Q: What does hybrid DFT (HSE06) give for Cs₂TiI₆ [Fm3̄m, No. 225]?
A: The theoretical electronic band gap is 1.9 eV.
In experiments on it, the band gap is 1.02 eV.

Q: What does DFT (r2SCAN) give for Bi₂MgO₆ [Pnma, No. 62]?
A: The theoretical electronic band gap is 0.8 eV.
Measurements on Bi2MgO6 (trirutile, P42/mnm) find a band gap of 1.66 eV (powder, UV-Vis diffuse reflectance).

Q: What does r2SCAN+rVV10 give for CuBS₂ [I4̄2d, No. 122]?
A: The mass density is 4.12 g cm⁻³, the energy relative to competing phases is -23 meV/atom and the cohesive energy is 4.61 eV atom⁻¹.

Task: estimate the DFT (r2SCAN) result for Mg₆SbPN₂ [Fm3̄m, No. 225].
Answer: bulk modulus B0 92 GPa

Task: estimate the vdW-DF3-opt2 result for 3R-TaS₂.
Answer: formation enthalpy -1.1 eV atom⁻¹
In the lab, TaS2 (hexagonal) shows a formation enthalpy of -354 kJ/mol, or -1.223 eV/atom (298 K).

Task: estimate the hybrid DFT (HSE06) result for Cu₂O [Pn3̄m, No. 224].
Answer: theoretical electronic band gap 2.0 eV
When Cu2O (Pn-3m) is measured, the band gap is 2.17 eV (cuprite).

Task: estimate the DFT (r2SCAN) result for Bi₂O₃ [P1̄, No. 2].
Answer: mass density 8.59 g cm⁻³, energy relative to competing phases 31 meV/atom and cohesive energy 3.87 eV atom⁻¹
In the lab, Bi2O3 (P21/c) shows a cohesive energy of 1735.6 kJ/mol (298 K, enthalpy of atomisation at 298.15 K). In the lab, Bi2O3 (α (bismite), P21/c) shows a density of 9.371 g/cm³ (X-ray).

Q: What does DFT (r2SCAN) give for the (111) surface plane of Fe₂RuRh₃Sn₂ [Pn3̄m, No. 224]?
A: The surface energy is 1.8 J/m2.

Task: estimate the DFT (r2SCAN) result for ScTiFe₄Ge₂ [P4/mmm, No. 123].
Answer: highest magnetic moment on any atom 2.68 μ_B, magnetisation μ0M 0.90 T and absolute spin polarisation at the Fermi level 71 %

Q: What does DFT (r2SCAN) give for PtZrO4 [P-421m]?
A: The bulk modulus B0 is 231 GPa.

Q: What does DFT-PBEsol give for SrCa3LuYHf8Cu3Te6 [I4/mmm]?
A: The formation enthalpy is -0.8 eV atom⁻¹.

Q: What does DFT (r2SCAN) give for Mg₅Ta₃N₈ [R3̄m, No. 166]?
A: The bulk modulus B0 is 212 GPa.